When Ag2GeSiTe4 (Fmm2) is calculated with PET-OMat-S (machine-learned potential), the E_f is -0.05 eV atom⁻¹.
When monoclinic TaZrHfS6 (Cm, #8) is calculated with HSE06+D3(BJ), the E_f is -1.63 eV atom⁻¹.
When ScBiO2 (R-3m) is calculated with MACE-MPA-0 (machine-learned potential), the E_f is -2.54 eV atom⁻¹.
We ran PBEsol on PdSn4 (Ccce) and found that its E_f is -0.30 eV atom⁻¹. When it is measured, the formation enthalpy is -135 kJ/mol.